Simulation summary

[mBJ] orthorhombic GaIn2P3 [Imm2]: computed smallest direct gap = 1.815 eV
[optB88-vdW] tetragonal ZnMgTe2 [P4/mmm]: density of states within about 0.2 eV of the Fermi level = 0.372 states/eV per atom, mean Fermi velocity = 3.850 10⁵ m/s
[PET-MAD-S 1.6 (machine-learned potential)] cubic AlAuCu2 [F-43m]: formation energy = -0.21 eV per atom
[PBE+U] orthorhombic Bi3Ni2O7 [Cmc21]: formation energy = -1.39 eV per atom
[r²SCAN] zinc-blende cadmium selenide: Poisson's ratio (Hill average) = 0.366, longitudinal speed of sound in a polycrystal = 3.628 km/s, transverse speed of sound in a polycrystal = 1.666 km/s, elastic Debye temperature = 182.5 K; vs experiment: CdSe (P63mc): Poisson's ratio = 0.37, longitudinal speed of sound = 3.86 km/s (300 K), transverse speed of sound = 1.54 km/s (single crystal, 300 K, piezoelectrically active shear mode), Debye temperature = 180 K
[revPBE] tetragonal GaAuV2 [P4/mmm] (remark: doubtful): formation energy = -0.08 eV per atom
[LDA] CdMg3Te4 [P-4m2]: computed band gap = 1.70 eV; vs experiment: CdMg3Te4 (alloy, F-43m): band gap = 2.8 eV (film)
[r²SCAN] orthorhombic ZnHf3 [Pmm2] (remark: doubtful: it includes the strain energy of another functional's geometry): formation energy = 0.05 eV per atom
[rev-vdW-DF2] trigonal PtSn4Te10 [P-3m1], at a pressure of 6 GPa: volume = 27.2 Å³ per atom
[SevenNet-l3i5 (machine-learned potential)] In [Im-3m], +2% uniaxial strain along [111]: energy relative to the unstrained cell = -0.041 meV/atom, uniaxial stress, positive in tension = -0.013 GPa
[GGA-PBEsol] orthorhombic SnPb2Se3 [Cmmm]: lattice constant a = 6.065 Å, lattice constant b = 18.12 Å, lattice constant c = 6.063 Å, density = 7.678 g/cm³, mean distance to the nearest neighbour = 3.001 Å
[LDA] rhombohedral SnGe [R-3m]: volume = 27.9 Å³ per atom
[HSE06@PBE] tetragonal NbTaAl2Sr4O12 [I4/mmm]: computed smallest direct gap = 2.770 eV
[HSE] rhombohedral germanium telluride: computed smallest direct gap = 0.741 eV
[GGA-PBEsol] RuAg [P4/mmm]: density of states within about 0.2 eV of the Fermi level = 1.379 states/eV per atom, mean Fermi velocity = 3.734 10⁵ m/s
[GGA-PBEsol] monoclinic NiPt2PdSi4 [Pm]: volume = 14.1 Å³ per atom
[MACE-MPA-0 (machine-learned potential)] tetragonal Ba2O3 [I41md] (remark: without LO-TO splitting): highest zone-center phonon = 833 cm⁻¹
[GGA-PBEsol] trigonal GaAlAs2 [P3m1]: lowest optical phonon at the zone centre (negative if imaginary) = 61.53 cm⁻¹
[r2SCAN+rVV10] hexagonal TaMoSe4 [P-6m2] (remark: doubtful: it includes the strain energy of another functional's geometry): formation energy = -0.82 eV per atom
[rSCAN] trigonal TiSn2S3Se3 [P3m1]: electron effective mass = 0.84 electron masses
[GFN1-xTB (tight binding)] open-framework Si (Si24) [Cmcm], at 6 GPa (remark: doubtful): electron effective mass = 0.50 electron masses; vs experiment: Si (Fd-3m) at ambient pressure: electron mass = 0.26 mₑ (a conductivity mass)
[GGA-PBE] monoclinic Al2B3N5 [Cm], -3% biaxial strain parallel to (001): lattice constant a = 5.607 Å, lattice constant b = 2.591 Å, lattice constant c = 11.70 Å, density = 3.057 g/cm³, mean distance to the nearest neighbour = 1.545 Å, shortest distance from N to its first shell of neighbours = 1.463 Å
[PET-OMAD-S (machine-learned potential)] tetragonal SnGeS2 [P4/mmm] (remark: without LO-TO splitting): highest zone-center phonon = 164 cm⁻¹
[HSE06@PBE] trigonal ZnCdS2 [P3m1], uniaxial ε_[0001] = +2%, ε_⊥ = 0: computed band gap = 2.30 eV
[PET-OMat-S (machine-learned potential)] orthorhombic AgCoZr2 [Amm2], -0.5% biaxial strain parallel to (010): volume = 18.6 Å³ per atom
[GGA-PBEsol] orthorhombic AlPtRhFe [Pmmm], at a pressure of 1.5 GPa: magnetic moment = 0.94 μB per atom
[PBE+D3(BJ)] WMo3Se3S3Te2 [Pm]: lattice constant a = 5.650 Å, lattice constant b = 3.283 Å, lattice constant c = 12.91 Å, density = 7.350 g/cm³, mean distance to the nearest neighbour = 2.484 Å, β of the conventional cell = 90.54 °
[GLLB-SC] orthorhombic AlB3N4 [Pmm2], at a pressure of 2 GPa: computed band gap = 5.43 eV
[MS2] HfSiTe (hafnium silicon telluride), 2D sheet, +1% in-plane biaxial strain: work function = 4.81 eV
[PBE+U] monoclinic Ni2MnNa3O6 [C2/m]: lattice constant a = 5.256 Å, lattice constant b = 8.930 Å, lattice constant c = 5.633 Å, β of the conventional cell = 108.7 °
[GGA-PBE] monoclinic Nb7ZrN8 [C2/m], +2% biaxial strain parallel to (010): lattice constant a = 21.17 Å, lattice constant b = 3.066 Å, lattice constant c = 5.572 Å, density = 7.886 g/cm³, mean distance to the nearest neighbour = 2.209 Å, shortest distance from N to its first shell of neighbours = 2.197 Å
[GGA-PBE] tetragonal RuZrSr2O6 [I4/m]: lattice constant a = 5.704 Å, lattice constant c = 8.169 Å, density = 5.793 g/cm³, mean distance to the nearest neighbour = 2.138 Å